Calculated properties

- BaSiF6 in R-3m, #166: r2SCAN G_VRH 29.67 GPa, Young's modulus (Voigt–Reuss–Hill average) 77.18 GPa, elastic stiffness c11 115.4 GPa, elastic stiffness c12 44.30 GPa, elastic stiffness c13 30.60 GPa
- half-Heusler MgPdSb: PET-OMAD-S (machine-learned potential) G_VRH 28.05 GPa, Young's modulus (Voigt–Reuss–Hill average) 75.72 GPa, elastic stiffness c11 115.5 GPa, elastic stiffness c12 68.23 GPa, elastic stiffness c44 31.43 GPa, ν_VRH 0.350
- rock-salt InN: PET-OMat-S (machine-learned potential) G_VRH 90.39 GPa, Young's modulus (Voigt–Reuss–Hill average) 225.9 GPa, elastic stiffness c11 232.4 GPa, elastic stiffness c12 109.2 GPa, elastic stiffness c44 116.9 GPa, ν_VRH 0.249
- AlB2-type ZrB2, at 5 GPa: PET-OMAD-S (machine-learned potential) G_VRH 212.3 GPa, Young's modulus (Voigt–Reuss–Hill average) 489.0 GPa, elastic stiffness c11 535.7 GPa, elastic stiffness c12 47.85 GPa, elastic stiffness c13 140.9 GPa, elastic stiffness c33 380.5 GPa [lab value: ZrB2 (P6/mmm) at ambient pressure: shear modulus 221.2 GPa, Young's modulus 500 GPa (ceramic, 298 K, hot-pressed, transverse direction, some anisotropy, pulse-echo), C12 56.9 GPa (single crystal, 300 K), C33 436.1 GPa (single crystal, 300 K); ZrB2 (hexagonal, P6/mmm) at ambient pressure: C11 568 GPa, C13 121 GPa]
- Ba2MgWSe6 in Fm-3m, #225: PBEsol G_VRH 15.94 GPa, Young's modulus (Voigt–Reuss–Hill average) 43.77 GPa, elastic stiffness c11 78.71 GPa, elastic stiffness c12 46.64 GPa, elastic stiffness c44 15.88 GPa, ν_VRH 0.373
- Al2TaRu3 in P4/mmm: PET-OMat-S (machine-learned potential) G_VRH 112.3 GPa, Young's modulus (Voigt–Reuss–Hill average) 286.1 GPa, elastic stiffness c11 372.0 GPa, elastic stiffness c12 146.9 GPa, elastic stiffness c13 119.0 GPa, elastic stiffness c33 385.1 GPa
- InAl2N3 in P3m1, #156: PET-OMAD-S (machine-learned potential) G_VRH 83.06 GPa, Young's modulus (Voigt–Reuss–Hill average) 214.2 GPa, elastic stiffness c11 295.1 GPa, elastic stiffness c12 109.2 GPa, elastic stiffness c13 87.89 GPa, elastic stiffness c33 370.5 GPa
- AuGaPAs in P3m1, #156: SevenNet-0 (machine-learned potential) (remark: doubtful: it relaxed to a cell whose proportions differ from the given one's by over 8%) G_VRH 14.12 GPa, Young's modulus (Voigt–Reuss–Hill average) 39.84 GPa, elastic stiffness c11 96.88 GPa, elastic stiffness c12 68.34 GPa, elastic stiffness c13 57.70 GPa, elastic stiffness c33 106.1 GPa
- rock-salt LiCl: PBEsol G_VRH 23.91 GPa, Young's modulus (Voigt–Reuss–Hill average) 58.54 GPa, elastic stiffness c11 64.32 GPa, elastic stiffness c12 20.92 GPa, elastic stiffness c44 25.50 GPa [lab value: shear modulus 19.3 GPa, Young's modulus 47.97 GPa (NaCl structure, polycrystal, 298 K, Voigt-Reuss-Hill average of single-crystal constants, from single-crystal elastic constants), C11 49.27 GPa (B1, single crystal, 298 K, adiabatic), C12 22.6 GPa (rock salt, single crystal), C44 24.6 GPa (single crystal, 300 K)]
- delafossite CuAlO2 in R-3m, #166: PBEsol G_VRH 82.27 GPa, Young's modulus (Voigt–Reuss–Hill average) 214.5 GPa, elastic stiffness c11 301.8 GPa, elastic stiffness c12 76.85 GPa, elastic stiffness c13 94.27 GPa
- K2BrCl in P4/mmm: PET-OMAD-S (machine-learned potential) G_VRH 8.70 GPa, Young's modulus (Voigt–Reuss–Hill average) 22.09 GPa, frequency of the highest optical mode at Γ in the computed cell 137.7 cm^-1, ΔH_mix relative to KCl (Fm-3m) and KBr (Fm-3m) 8.686 meV per atom, ν_VRH 0.270, longitudinal acoustic velocity (polycrystalline average) 3.362 km s⁻¹
- CdZn2O3 in I-4m2, #119: PBEsol G_VRH 28.55 GPa, Young's modulus (Voigt–Reuss–Hill average) 79.84 GPa, elastic stiffness c11 185.2 GPa, elastic stiffness c12 81.04 GPa, elastic stiffness c13 121.9 GPa, elastic stiffness c33 156.4 GPa
- MgZnO2 in R-3m, +4.5% biaxial strain in the (0001) plane: PBEsol G_VRH 61.93 GPa, Young's modulus (Voigt–Reuss–Hill average) 160.5 GPa, elastic stiffness c11 239.7 GPa, elastic stiffness c12 73.93 GPa, elastic stiffness c13 75.86 GPa
- ordered CdS0.5Se0.5 in P3m1, #156: PET-OMAD-S (machine-learned potential) G_VRH 15.36 GPa, Young's modulus (Voigt–Reuss–Hill average) 42.14 GPa, elastic stiffness c11 75.83 GPa, elastic stiffness c12 47.41 GPa, elastic stiffness c13 40.00 GPa, elastic stiffness c33 87.55 GPa
- fluorite CaF2, at 8 GPa: PET-OMAD-S (machine-learned potential) G_VRH 50.81 GPa, Young's modulus (Voigt–Reuss–Hill average) 133.2 GPa, elastic stiffness c11 206.4 GPa, elastic stiffness c12 72.82 GPa, elastic stiffness c44 42.26 GPa, ν_VRH 0.311 [lab value: CaF2 (Fm-3m) at ambient pressure: shear modulus 42 GPa (polycrystal), Young's modulus 98.6 GPa, C11 170.78 GPa (single crystal, 293 K), C12 44.8 GPa (single crystal), C44 33.83 GPa (single crystal, 300 K); CaF2 (fluorite, Fm-3m) at ambient pressure: Poisson's ratio 0.29]
- HfNbCN in P3m1: PET-MAD-S 1.6 (machine-learned potential) G_VRH 170.5 GPa, Young's modulus (Voigt–Reuss–Hill average) 422.9 GPa, elastic stiffness c11 512.9 GPa, elastic stiffness c12 157.5 GPa, elastic stiffness c13 126.9 GPa, elastic stiffness c33 594.5 GPa
- BeZn3Se4 in P-43m, #215: LDA G_VRH 34.39 GPa, Young's modulus (Voigt–Reuss–Hill average) 89.28 GPa, frequency of the highest optical mode at Γ in the computed cell 473.0 cm^-1, ΔH_mix relative to ZnSe (F-43m) and BeSe (F-43m) 15.20 meV per atom, ν_VRH 0.298, longitudinal acoustic velocity (polycrystalline average) 4.740 km s⁻¹
- Pb2Si in Fm-3m, #225: PET-OMAD-S (machine-learned potential) G_VRH 5.48 GPa, Young's modulus (Voigt–Reuss–Hill average) 15.78 GPa, elastic stiffness c11 63.00 GPa, elastic stiffness c12 33.55 GPa, elastic stiffness c44 2.41 GPa, ν_VRH 0.439
- HgZn2S3 in P3m1, #156: PET-OMAD-S (machine-learned potential) G_VRH 25.94 GPa, Young's modulus (Voigt–Reuss–Hill average) 69.06 GPa, elastic stiffness c11 104.3 GPa, elastic stiffness c12 47.10 GPa, elastic stiffness c13 46.08 GPa, elastic stiffness c33 129.8 GPa
- zircon-type ScPO4 in I41/amd: PBEsol G_VRH 84.94 GPa, Young's modulus (Voigt–Reuss–Hill average) 217.9 GPa, elastic stiffness c11 291.5 GPa, elastic stiffness c12 44.29 GPa, elastic stiffness c13 120.1 GPa
- rock-salt BN: PBEsol G_VRH 342.6 GPa, Young's modulus (Voigt–Reuss–Hill average) 800.1 GPa, E − EZB 1682 meV per atom, ν_VRH 0.168 [lab value: BN (cubic, F-43m): shear modulus 405 GPa (polycrystal, 298 K), Poisson's ratio 0.15; BN (hexagonal, P63/mmc): Young's modulus 85.91 GPa (ceramic, 296 K, hot-pressed, anisotropic, parallel direction)]
- stishovite (SiO2) in P42/mnm: PET-OMAD-S (machine-learned potential) G_VRH 203.4 GPa, Young's modulus (Voigt–Reuss–Hill average) 491.7 GPa, elastic stiffness c11 401.3 GPa, elastic stiffness c12 190.8 GPa, elastic stiffness c13 179.9 GPa, elastic stiffness c33 687.0 GPa [lab value: shear modulus 220 GPa (ultrasonic sound velocities), Young's modulus 536.2 GPa (single crystal, Hill average of measured single-crystal constants), C11 455 GPa (single crystal, Brillouin scattering), C12 211 GPa (stishovite (rutile structure), 298 K), C13 203 GPa (stishovite (rutile structure), 298 K), C33 762 GPa (single crystal, Brillouin scattering)]
- B20 CoSi, at 3 GPa: PBEsol G_VRH 133.5 GPa, Young's modulus (Voigt–Reuss–Hill average) 341.2 GPa, elastic stiffness c11 430.8 GPa, elastic stiffness c12 168.6 GPa, elastic stiffness c44 135.2 GPa, ν_VRH 0.278 [lab value: CoSi (P213) at ambient pressure: C11 354.3 GPa (single crystal, 6.5 K, sound velocities), C12 131.3 GPa (single crystal, 300 K), C44 118.5 GPa (single crystal, 6.5 K, sound velocities)]
- zinc-blende BP in F-43m, #216, +2% uniaxial strain along [111]: PBEsol G_VRH 159.5 GPa, Young's modulus (Voigt–Reuss–Hill average) 358.5 GPa, strain energy per atom 5.698 meV per atom, uniaxial stress (tension positive) 7.863 GPa, ν_VRH 0.124 [lab value: unstrained BP (F-43m): shear modulus 136 GPa, Young's modulus 324 GPa, Poisson's ratio 0.19]